Computed values

Crystal; Symmetry; System; Method; Remark; Result; experimental value
monoclinic CrScW4; Cm; pressure: 3 GPa; DFT (LDA); -; calculated VBM–CBM gap 0.00 eV; -
tetragonal HgMn4O5; I4/m; ISPIN = 1; DFT-PBEsol; -; calculated VBM–CBM gap 0.00 eV; -
tetragonal CrMn3Ta4; P4/mmm; -; DFT-PBEsol; -; E_f -0.22 eV/atom; -
rhombohedral Mn6Si; R-3m; -; DFT-HSE06; doubtful: the run may have ended in a false, metastable or unconverged electronic or spin state; net magnetic moment μ 3.52 μB per atom; -
rhombohedral Co3GePdSi3; R3; pressure: 5 GPa; MS-B86bl; -; electronic DOS in a window of about ±0.2 eV centered on the Fermi energy 0.424 states/eV per atom; -
hexagonal BaFe4O7; P63/m; -; DFT-PBEsol; not the ground state; "electronic DOS in a window of about ±0.4 eV centered on the Fermi energy 0.704 states/eV per atom; spin polarization near the Fermi level -57.05 %; largest on-site spin moment 3.384 Bohr magnetons"; -
monoclinic AlAsGa2In2P4; Cm; +1.2% uniaxial deformation along [100]; DFT-HSE06; -; average volume per atom 23.0 Å³/atom; -
orthorhombic Mg2S5Zn3; Imm2; +1% uniaxial deformation along [010]; MACE-MPA-0 (machine-learned potential); -; average volume per atom 21.4 Å³/atom; -
tetragonal AuPd5; P4/mmm; -; PET-OMat-S (machine-learned potential); -; "GH 36.15 GPa; VRH Young's modulus 100.7 GPa; elastic constant C11 223.3 GPa; elastic constant C12 101.6 GPa; elastic constant C13 145.5 GPa; elastic constant C33 177.1 GPa"; -
NaCl-type tin monoselenide; -; -; revM06; -; average volume per atom 27.3 Å³/atom; volume = 27.27 Å³/atom (diffraction)
tetragonal BeCa3N2O; P4/mmm; -; DFT-PBEsol; -; bulk modulus 98 GPa; -
rhombohedral BaClPb; R-3m; -; rev-vdW-DF2; -; calculated VBM–CBM gap 0.00 eV; -